| Formula | Symmetry | Functional | Elastic Debye temperature θD [K] | experimental value |
|---|---|---|---|---|
| NaLiSrBr4 | Cm | GGA-PBEsol | 128.2 | - |
| TaZrMo2P4 | #25 | HSE | 542.2 | - |
| AuBiOS | Cmme | DFT-LDA | 221.6 | - |
| B7N4P3 | #119 | GFN1-xTB (tight binding) | 1304 | - |
| ordered Cs1.5Rb0.5Se | #115 | optPBE-vdW | 106.0 | - |
| SrB2Se4 | #66 | GGA-PBEsol | 264.9 | - |
| BeZn5S4Te2 | #156 | GGA-PBEsol | 319.4 | - |
| GdSeF | #129 | r²SCAN | 323.1 | - |
| Cs3RbCu2As2 | #6 | GGA-PBEsol | 122.2 | - |
| NiAlP | F-43m | GGA-PBEsol | 454.6 | - |
| RbPS3 | #71 | GGA-PBEsol | 156.0 | - |
| CsLiTe | P4/nmm | GGA-PBEsol | 152.8 | - |
| NbNi2Ga | #123 | GGA-PBEsol | 410.2 | NbNi2Ga (Fm-3m): Debye temperature = 240 K (calorimetric, low-temperature specific heat) |
| CaCdNH | #186 | GGA-PBEsol | 399.9 | - |
| TaNi | #129 | GGA-PBEsol | 343.1 | - |
| Mg2PtPd | I4/mmm | GGA-PBEsol | 309.8 | - |